Calculated properties

We ran DFT (r2SCAN) on TiP (I4_1md) and found that its mean atomic volume is 16 Å³/atom.

When the (111) surface of Y12Ni6Pb (Im-3) (no spin) is calculated with DFT-PBEsol, the surface energy σ is 1.2 J/m2.

We ran hybrid DFT (HSE06) on YAP (YAlO3) and found that its Young's modulus calculated with HSE06 is 314 GPa, its modulus of elasticity in shear is 125.4 GPa and its volumetric elastic modulus is 210 GPa. In experiments on it, the bulk modulus is 192 GPa (isothermal equation of state from diffraction to 8.8 GPa).

We ran a fit to the RPA's screening (on r²SCAN's bands) on CdZnSi2As4 (I-4) and found that its range-separation parameter of the model dielectric function is 1.21 Å⁻¹.

When Ruddlesden–Popper Ba3Zr2O7 is calculated with r²SCAN, from the elastic constants, the compressional wave speed in the polycrystal is 6.07 km/s, the shear-wave speed in the polycrystal is 3.41 km/s and the Debye temperature (T_D) derived from the elastic tensor is 445 K.

When monoclinic Ga2Se3 is calculated with hybrid DFT (HSE06), the calculated minimum vertical gap between the valence and conduction bands is 2.11 eV. When it is measured, the band gap is 1.98 eV (β, 300 K, electrical).

We ran hybrid DFT (HSE06) on MgSc6Si2S14 (P3) and found that its calculated minimum vertical gap between the valence and conduction bands is 2.85 eV.

We ran DFT (r2SCAN) on MnRuSn4 (I422) and found that its ΔE_f is -0.1 eV/atom.